thallium niobium fluoride (TlNbF₆) (space group Fm3̄m) was studied in r2SCAN (remark: has imaginary modes; without LO-TO splitting), where its highest-frequency Γ mode without LO–TO splitting equals 673 cm⁻¹.
Within r2SCAN, strontium tantalum vanadium oxide (SrTa₂V₂O₁₁) (space group Cm) (remark: has imaginary modes; without LO-TO splitting) is found to have a highest-frequency Γ mode without LO–TO splitting of 1040 cm⁻¹.
Within r2SCAN, barium strontium tin oxide (BaSr₂SnO₅) (space group Immm) (remark: has imaginary modes; without LO-TO splitting) is found to have a highest-frequency Γ mode without LO–TO splitting of 726 cm⁻¹.
Within r2SCAN, AgInP₂O₇ (space group P2₁/c) (remark: without LO-TO splitting) is found to have a highest-frequency Γ mode without LO–TO splitting of 1239 cm⁻¹.
ordered ZnTe₀.₇₅Se₀.₂₅ (space group P4̄3m) was studied in r2SCAN+rVV10 (remark: without LO-TO splitting), where its highest-frequency Γ mode without LO–TO splitting equals 191 cm⁻¹.
Within r2SCAN+U, rubidium iron oxide (Rb₃FeO₃) (space group C2/m) (remark: without LO-TO splitting) is found to have a highest-frequency Γ mode without LO–TO splitting of 633 cm⁻¹.
Within r2SCAN+rVV10, strontium thorium bromide (SrThBr₆) (space group Pmma) (remark: without LO-TO splitting) is found to have a highest-frequency Γ mode without LO–TO splitting of 179 cm⁻¹.
Within r2SCAN+rVV10, Bi2Te2S (space group P21/m) (remark: without LO-TO splitting) is found to have a highest-frequency Γ mode without LO–TO splitting of 240 cm⁻¹.
Ba2InGaO5 (space group Imma) was studied in r2SCAN (remark: without LO-TO splitting), where its highest-frequency Γ mode without LO–TO splitting equals 791 cm⁻¹.
Experiment gives GaAs (P63mc) a highest zone-centre phonon of 267 cm⁻¹ (nanostructure, Raman scattering at room temperature). wurtzite GaAs (space group P6₃mc) was studied in r2SCAN (remark: without LO-TO splitting), where its highest-frequency Γ mode without LO–TO splitting equals 266 cm⁻¹.
Within r2SCAN, Na4Al3Ge3O12Br (space group P-43n) (remark: without LO-TO splitting) is found to have a highest-frequency Γ mode without LO–TO splitting of 955 cm⁻¹.
Within r2SCAN, niobium iron arsenide (NbFeAs) (space group Pnma) (remark: without LO-TO splitting) is found to have a highest-frequency Γ mode without LO–TO splitting of 292 cm⁻¹.
Within r2SCAN, rubidium palladium hydride (Rb₃PdH₅) (space group P4/mbm) (remark: without LO-TO splitting) is found to have a highest-frequency Γ mode without LO–TO splitting of 1894 cm⁻¹.
Within r2SCAN+rVV10, C₆H₆NO₆PZn (space group P2₁/m) (remark: has imaginary modes; without LO-TO splitting) is found to have a highest-frequency Γ mode without LO–TO splitting of 3571 cm⁻¹.
Bi2ZnO4 (space group C2/m) was studied in r2SCAN+rVV10 (remark: without LO-TO splitting), where its highest-frequency Γ mode without LO–TO splitting equals 521 cm⁻¹.
Within r2SCAN, Gd₃WO₆(BO₃) (space group P6₃) (remark: without LO-TO splitting) is found to have a highest-frequency Γ mode without LO–TO splitting of 1328 cm⁻¹.
chromium tin ruthenium oxide (CrSnRuO₆) (space group P4₂nm) was studied in r2SCAN+U (remark: without LO-TO splitting), where its highest-frequency Γ mode without LO–TO splitting equals 762 cm⁻¹.
ordered ZnSe₀.₂S₀.₈ (space group I4̄m2) was studied in r2SCAN (remark: without LO-TO splitting), where its highest-frequency Γ mode without LO–TO splitting equals 333 cm⁻¹.
C3H5CdNO2S (space group P212121) was studied in r2SCAN+rVV10 (remark: without LO-TO splitting), where its highest-frequency Γ mode without LO–TO splitting equals 3509 cm⁻¹.
Within r2SCAN, gadolinium sulfide (GdS₂) (space group P2₁/c) (remark: without LO-TO splitting) is found to have a highest-frequency Γ mode without LO–TO splitting of 402 cm⁻¹.
gallium titanium nitride (GaTi₄N₃) (space group P6₃/mmc) was studied in r2SCAN (remark: without LO-TO splitting), where its highest-frequency Γ mode without LO–TO splitting equals 605 cm⁻¹.
calcium tantalum oxide (Ca₂Ta₂O₇) (space group Cmcm) was studied in r2SCAN (remark: has imaginary modes; without LO-TO splitting), where its highest-frequency Γ mode without LO–TO splitting equals 909 cm⁻¹.
barium calcium rhenium oxide (Ba₂CaReO₆) (space group P1̄) was studied in PBEsol+U (remark: without LO-TO splitting), where its highest-frequency Γ mode without LO–TO splitting equals 798 cm⁻¹.
Within r2SCAN, ordered Ba₀.₇₅Sr₀.₂₅F₂ (space group I4/mmm) (remark: without LO-TO splitting) is found to have a highest-frequency Γ mode without LO–TO splitting of 327 cm⁻¹.